Simulation summary

Compound, Symmetry, expt., Method, Result
SrMg2 Laves phase, -, "formation enthalpy -21.4 kJ/mol, or -0.0738 eV per atom", GGA-PBEsol, E_form -0.1 eV per atom
cubic thallous iodide, -, "TlI (Cmcm): formation enthalpy -31.1 kcal/mol, or -0.674 eV/atom (298 K)", DFT-LDA, E_form -0.9 eV per atom
Pd2FeCo, No. 25, -, GGA-PBE, ρ 9.987 g cm⁻³; nearest-neighbor distance averaged over all atoms 2.627 Å; a-axis lattice constant 2.699 Å; unit cell dimension b 4.350 Å; cell parameter along the c axis 4.640 Å; average distance from the Pd site to its 12 nearest neighbors 2.687 Å
Ba2EuGe2, No. 96, -, PBE+U, net magnetic moment μ 0.0 Bohr magnetons per atom